DFT results

Zn2Mg2S3Se (space group P3m1); HSE06; theoretical direct band gap 3.274 eV
La4Se3O4 (space group Amm2), -2.4% biaxial (010) strain at constant perpendicular cell length; r2SCAN; theoretical direct band gap 1.501 eV [observed: unstrained La4Se3O4 (Amm2): band gap = 1.9 eV (powder, diffuse reflectance)]
Zn2Pb3Se5 (space group R3m), +2% (0001) biaxial strain; LDA+U; theoretical direct band gap 0.802 eV
rock-salt CaO (space group Fm-3m), +3% shear strain between [110] and [001]; DD-RSH-CAM; theoretical direct band gap 7.356 eV [observed: unstrained CaO (Fm-3m): smallest direct gap = 7.08 eV (assigned to Γ though others put the least direct gap at X, at an unstated temperature)]
AlN (space group P42/mnm); PBEsol; theoretical direct band gap 3.772 eV [observed: AlN (F-43m): smallest direct gap = 5.93 eV (film, spectroscopic ellipsometry)]
Hf2Sc2O7 (space group C2/m); evGW@r2SCAN; theoretical direct band gap 6.846 eV
TiAs2O6Cl2 (space group P-3); evGW0@r2SCAN; theoretical direct band gap 6.079 eV
IrNaS2 (space group R3m); MVS; theoretical direct band gap 1.965 eV
kesterite Cu2ZnGeS4 (space group I-4), +3% biaxial strain in the (100) plane; DD-PBE0+SOC; theoretical direct band gap 1.516 eV [observed: unstrained Cu2ZnGeS4 (I-4): band gap = 2.25 eV (single crystal, spectroscopic ellipsometry at room temperature)]
CsSr2NaCl6 (space group R3), using the NaSr2TlCl6 cell parameters; TPSS; theoretical direct band gap 5.669 eV
In2TlKCl4 (space group P2/m); vdW-DF2; theoretical direct band gap 2.369 eV
hexagonal GaInO3 (space group P63/mmc), strained +0.75% in shear between [0001] and [11-20]; r2SCAN+D4; theoretical direct band gap 2.520 eV [observed: unstrained GaInO3 (β-Ga2O3 type, C2/m): band gap = 3.3 eV (approximate)]
ZrO2 (space group P42/nmc); evGW0@PBEsol; theoretical direct band gap 6.083 eV [observed: ZrO2 (tetragonal, P42/nmc): smallest direct gap = 5.87 eV (film, nanostructure, 5 nm layers in Al2O3 nanolaminate, Al2O3 absorption subtracted, optical transmission and reflection)]
Ca5Se4Te (space group I4/m), -1% (001) biaxial strain; M06; theoretical direct band gap 4.173 eV
Zn4S2SeTe (space group Cm); TASK; theoretical direct band gap 2.440 eV
AuLaOS (space group Cmme); HSE06; theoretical direct band gap 1.707 eV; directional harmonic mean hole mass ⟨1/m_h*⟩⁻¹ 0.329 m₀
half-Heusler SnPdHf; revM11; theoretical direct band gap 5.880 eV
CdP2 (space group I4122); PBEsol; theoretical direct band gap 1.510 eV [observed: CdP2 (P43212): band gap = 2.02 eV (single crystal, 293 K)]
SnZnF6 (space group R-3); QSGW; theoretical direct band gap 10.14 eV
KICl2 (space group R-3m); HSE06; theoretical direct band gap 3.692 eV; directional harmonic mean hole mass ⟨1/m_h*⟩⁻¹ 1.436 m₀
Ge5Si3 (space group P-4m2); HISS; theoretical direct band gap 1.316 eV
BaCaZnTe3 (space group Cmcm), +6.75% shear strain between [001] and [100]; r2SCAN; theoretical direct band gap 1.889 eV
Ge2BiSbSe5 (space group Cm), +1% uniaxial strain along [100]; GW (G0W0@HSE06); theoretical direct band gap 0.602 eV
Cd3BeS2Se2 (space group R3m); DSH; theoretical direct band gap 2.450 eV